DFT results

DFT (PBE) run on KZrRh₅As₂ (P4/mmm, no. 123) finished: computed E_gap = 0.00 eV
r2SCAN meta-GGA run on Mg₃Nb₆O₉F₂ (P-3m1, no. 164) finished: computed E_gap = 0.00 eV
HSE06 hybrid DFT run on WOSe2 (P4/mbm) finished: computed E_gap = 0.00 eV
HSE06 hybrid DFT run on AgOF (P2₁/c, no. 14) finished: computed E_gap = 1.21 eV
optB86b-vdW run on Mg₂OCl₂ (R-3m, no. 166) finished: computed E_gap = 3.58 eV
r2SCAN meta-GGA run on Ca₃Mg₂Sb₂Te₂ (R-3m, no. 166) finished: computed E_gap = 1.41 eV
HSE06 hybrid DFT run on monazite-type BiPO₄ finished: computed E_gap = 5.35 eV [lab value: band gap 3.87 eV (powder, diffuse reflectance)]
r²SCAN+D4 run on Si(SO₄)₂ (P-4, no. 81) finished: computed E_gap = 6.45 eV
GW (G0W0 from r²SCAN) run on scheelite-type KTcO₄ (I4₁/a, no. 88), start: r²SCAN finished: computed E_gap = 6.35 eV
HSE06 hybrid DFT run on ThNH (P4₂/mmc, no. 131) finished: computed E_gap = 2.22 eV
an optimally tuned hybrid with spin-orbit coupling run on KTl2InCl4 (Imm2) finished: computed E_gap = 2.33 eV
HSE06 hybrid DFT run on Er₄VHO₃(C₂O₄)₂(HPO₃)₃·8H₂O (P1, no. 1) (remark: 4f levels left out) finished: computed E_gap = 4.95 eV
HSE06 hybrid DFT run on LiBaAs (P-6m2, no. 187) finished: computed E_gap = 1.22 eV
r2SCAN meta-GGA run on Sr₃Ca₂Ti₂O₇(O₂)₂ (C2/m, no. 12) finished: computed E_gap = 1.98 eV
evGW0 run on antiperovskite Li₃OBr finished: computed E_gap = 7.41 eV
evGW0 run on Na₂SrO₂ (P-3m1, no. 164) finished: computed E_gap = 5.48 eV